| Compound | Symmetry | lab value | Functional | Result |
|---|---|---|---|---|
| U₂RaK₂O₇ | I4/mmm | - | r²SCAN+U shifted to the HSE06 gap | refractive index at 589 nm (E ⊥ c) 1.93; nc(589 nm) 1.98 |
| IrCeSi | P2₁3 | volume 20.75 Å³/atom (diffraction) | r²SCAN | volume per atom 21 Å^3/atom |
| V₉Se₈ | P1 | - | HSE | calculated energy band gap 0.8 eV |
| La8Co2In3 | Pmn21 | - | r²SCAN | magnetic moment per atom 0.0 μB/atom |